DFT results

InGa7S8 (P3m1, no. 156) was studied in PBE+D3(BJ), where its volume equals 22.2 Å³ per atom.
Li2TaNbO6 (C2, no. 5) was studied in r2SCAN+rVV10, where its volume equals 11.7 Å³ per atom.
SnSiO4 (P2) was studied in PBE+D3, where its volume equals 14.9 Å³ per atom.
alpha-cristobalite SiO2 (P43212) (at 10 GPa) was studied in PET-MAD-S 1.6 (machine-learned potential), where its volume equals 10.7 Å³ per atom. When SiO2 (P41212) at ambient pressure is measured, the volume is 14.27 Å³/atom (296 K, diffraction).
TiGeSi2O8 (P3m1, no. 156) (at 20 GPa) was studied in DFT (LDA), where its volume equals 17.0 Å³ per atom.
CdNi2SiO6 (P-3m1, no. 164) was studied in DFT-PBEsol, where its volume equals 10.1 Å³ per atom.
Pd5PbGa (R3m, no. 160) was studied in DFT-PBE, where its volume equals 16.8 Å³ per atom.
FeIrNi2 (Pmm2, no. 25) (at 12 GPa) was studied in CHGNet 0.3.0 (machine-learned potential), where its volume equals 11.1 Å³ per atom.